{"formula": "HgMg2S3(010) surface", "sg": "Fdd2, No. 43", "case": "6.1 Å film", "xc": "HSE06 hybrid DFT", "ionization potential [eV]": 6.7}
{"formula": "Hf2MoPd", "sg": "Fm-3m, No. 225", "case": "neutral Pd vacancy, 32-atom cell, from the pure elements", "xc": "r2SCAN meta-GGA", "defect formation energy [eV]": 3.3}
{"formula": "elemental silicon(110) surface", "sg": "Ia-3, No. 206", "case": "9.3 Å film, hydrogen-capped", "xc": "DFT-LDA", "calculated minimum direct band gap [eV]": 0.401, "expt.": "bulk Si (Ia-3): band gap = 0.03 eV (far-infrared transmission)"}
{"formula": "AuCu2SiS4", "sg": "I-42m", "case": "(100) surface, 13.4 Å film", "xc": "r²SCAN+SOC", "work function φ [eV]": 6.2}
{"formula": "AgLiO4Sr2", "sg": "P4/mmm, No. 123", "case": "neutral Ag vacancy, 32-atom cell, from the pure elements", "xc": "r2SCAN meta-GGA", "defect formation energy [eV]": 4.0}
{"formula": "Bi2O3", "sg": "Pbcn", "case": "(010) surface, 10.4 Å film", "xc": "r2SCAN meta-GGA", "surface energy σ [J/m²]": 0.3}
{"formula": "stannite CuInMn2Se4", "case": "Ag-for-Mn substitution, 1 in 8", "xc": "HSE06 hybrid DFT", "calculated widest DOS gap near the Fermi level EF [eV]": 1.258, "calculated highest occupied to lowest unoccupied eigenvalue gap [eV]": 0.000, "net spin magnetization integrated over the cell [μ_B]": 4, "largest on-site spin moment [μ_B]": 4.444}
{"formula": "As3P2Sb3Zn4", "sg": "P1, No. 1", "xc": "DFT (PBEsol)", "formation enthalpy [eV atom⁻¹]": 0.0}
{"formula": "ReGaSi", "sg": "P4/nmm", "case": "(110) surface, 6.7 Å film", "xc": "r2SCAN meta-GGA", "calculated electronic band gap [eV]": 0.0}
{"formula": "C6Hf2Ta3V", "sg": "C2/m, No. 12", "case": "neutral C vacancy (next to 3 Hf and 3 Ta), 36-atom cell, from the pure elements", "xc": "r2SCAN meta-GGA", "defect formation energy [eV]": 1.1}
{"formula": "AgTiZn6", "sg": "P4/mmm, No. 123", "xc": "r2SCAN meta-GGA", "a-axis lattice constant [angstrom]": 4.075, "lattice parameter c [angstrom]": 7.084}
{"formula": "BaCoMnP2", "sg": "I-4m2, No. 119", "xc": "DFT-LDA", "average DOS within approximately ±0.4 eV of the Fermi level [states/eV per atom]": 0.596}
{"formula": "Co3GeNiSi(100) surface", "sg": "Pmn21, No. 31", "case": "5.5 Å film", "xc": "DFT (PBEsol)", "work function φ [eV]": 4.9}
{"formula": "CuClI", "sg": "P-1", "xc": "HSEsol", "remark": "doubtful: the run may have ended in a false, metastable or unconverged electronic or spin state", "calculated electronic band gap [eV]": 0.0}
{"formula": "chalcopyrite AgAlS2", "sg": "I-42d", "case": "Hf substituting for Ag, 1 in 8", "xc": "WC", "remark": "doubtful: it includes the strain energy of another functional's geometry", "substitutional energy [eV]": 1.9}
{"formula": "Ag4Ge3Si5Zr4", "sg": "I-42m, No. 121", "xc": "DFT (PBEsol)", "formation enthalpy [eV atom⁻¹]": -0.5}
{"formula": "BeZnS2", "sg": "Pna21", "case": "(100) surface, 6.2 Å film", "xc": "HISS", "remark": "doubtful: it includes the strain energy of another functional's geometry", "surface energy σ [J/m²]": 0.5}
{"formula": "CoGe4Mo", "sg": "Pmc21, No. 26", "xc": "HSE06 hybrid DFT", "calculated electronic band gap [eV]": 0.0}
{"formula": "PbSSeSn3Te2", "sg": "I4mm, No. 107", "xc": "PET-OMat-S (machine-learned potential)", "remark": "doubtful: the cell and its end members may not have kept one structure", "mixing enthalpy with respect to P4mm Pb4SSeTe2 and P4mm Sn4SSeTe2 [meV atom⁻¹]": 2.595}
{"formula": "Au2U(10-10) surface", "sg": "P6/mmm, No. 191", "case": "8.3 Å film", "xc": "DFT (PBEsol)", "remark": "not the ground state", "net spin moment [μ_B/atom]": 1.1}
{"formula": "LaYPdCu", "sg": "F-43m", "case": "(110) surface, 10.0 Å film", "xc": "optPBE-vdW", "work function φ [eV]": 3.1}
{"formula": "Bi2CsRbS4(100) surface", "sg": "C2, No. 5", "case": "15.7 Å film", "xc": "r2SCAN meta-GGA", "electron affinity (EA) [eV]": 2.6}
{"formula": "RhCu2Al3", "sg": "P-3m1", "case": "neutral Al vacancy (8-fold site), 36-atom cell, from the pure elements", "xc": "DFT (PBEsol)", "remark": "doubtful", "defect formation energy [eV]": 1.7}
{"formula": "La5As4Bi", "sg": "R-3m", "xc": "r2SCAN meta-GGA", "average DOS within approximately ±0.4 eV of the Fermi level [states/eV per atom]": 0.154}